Comparing methods with experiment: volume

TlHg5Cl11 (C2/m)
- calculated, GGA-PBE: 32.63 Å³/atom
- calculated, r2SCAN+rVV10: 26.68 Å³/atom
- expt.: 27.67 Å³/atom (diffraction)

WCoB (Pnma)
- calculated, GGA-PBEsol: 10.01 Å³/atom
- calculated, r2SCAN+rVV10: 10.02 Å³/atom
- calculated, GGA-PBE: 10.28 Å³/atom
- expt.: 10.20 Å³/atom (diffraction)

Rb2Mo9S11 (R-3c)
- calculated, r²SCAN: 21.04 Å³/atom
- expt.: 20.64 Å³/atom (293 K, diffraction)

Y2GeO5 (C2/c)
- calculated, GGA-PBEsol: 13.92 Å³/atom
- calculated, HSE: 14.22 Å³/atom
- calculated, r²SCAN: 14.12 Å³/atom
- expt.: 14.09 Å³/atom (300 K, diffraction)